DFT results

Co₂AlSi₂ (P3̄m1), +3% (0001) biaxial strain by HSE06 hybrid DFT → volume 12 Å³ per atom
Cd₃SnSe₂Te₂ (Fmm2) by r2SCAN meta-GGA → volume 27 Å³ per atom
face-centered cubic elemental rhodium by PET-OMAD-S (machine-learned potential) → volume 13 Å³ per atom [observed: volume = 13.75 Å³/atom (diffraction)]
Fr₂NbOF₅ (I4mm), -4.5% [100] uniaxial strain by r2SCAN meta-GGA → volume 23 Å³ per atom
Ga5N2Sb3 (Imm2) by PET-OMAD-S (machine-learned potential) → volume 19 Å³ per atom
In2Ga5N4As3 (Cm) by PET-OMAD-S (machine-learned potential) → volume 17 Å³ per atom
Cs₃Ag₂I (P4/mmm) by MACE-MPA-0+D3(BJ) (machine-learned potential) → volume 44 Å³ per atom
wurtzite beryllium telluride (P6₃mc), +2.4% (0001) biaxial strain by r2SCAN meta-GGA → volume 24 Å³ per atom
InBSb2 (P-4m2) by r2SCAN meta-GGA → volume 26 Å³ per atom
CaCrMnP₂ (I4̄m2), +1.5% (100) biaxial strain by r2SCAN meta-GGA (remark: doubtful) → volume 17 Å³ per atom
Na₂YBiO₄ (P2/m), P = 7.5 GPa by SevenNet-l3i5 (machine-learned potential) → volume 14 Å³ per atom
YSF (yttrium sulfofluoride) (P4/nmm) by r2SCAN meta-GGA → volume 19 Å³ per atom [observed: YSF (P63/mmc): volume = 19.88 Å³/atom (diffraction)]
zincblende magnesium selenide (F4̄3m), -0.75% (110) biaxial strain by r2SCAN meta-GGA → volume 26 Å³ per atom
zircon-type scandium(III) phosphate (I4₁/amd) by r²SCAN+rVV10 → volume 10 Å³ per atom [observed: volume = 10.50 Å³/atom (diffraction)]
CuPt-ordered In₀.₅Al₀.₅P, P = 2 GPa by SevenNet-0 (machine-learned potential) → volume 23 Å³ per atom
WCu5Al4 (P4/mmm) by SevenNet-l3i5 (machine-learned potential) (remark: doubtful: it relaxed to a cell whose proportions differ from the given one's by over 8%) → volume 14 Å³ per atom
GaBNAs (Pmc21) by PET-OMat-S (machine-learned potential) → volume 13 Å³ per atom
HfS₂ (hafnium(IV) sulfide) (Fd3̄m) by DFT (PBEsol) → volume 22 Å³ per atom
La₂TaNb₃Ir₄ (C222) by r2SCAN meta-GGA → volume 21 Å³ per atom
cubic monocalcium silicate perovskite (Pm3̄m) by r²SCAN+D3(BJ) → volume 9 Å³ per atom [observed: CaSiO3 (P-1): volume = 12.56 Å³/atom (diffraction)]
InGaO₃ (R3c), +0.75% (0001) biaxial strain by DFT (PBEsol) → volume 11 Å³ per atom [observed: unstrained InGaO3 (P63/mmc): volume = 11.42 Å³/atom (diffraction)]
HfSn₃S₆Se₂ (C2/m) by r2SCAN meta-GGA → volume 24 Å³ per atom
TaVIr₆Al₄ (I4/mmm) by HSE06 hybrid DFT → volume 14 Å³ per atom
SrCaNCl (P6₃mc) by r2SCAN meta-GGA → volume 21 Å³ per atom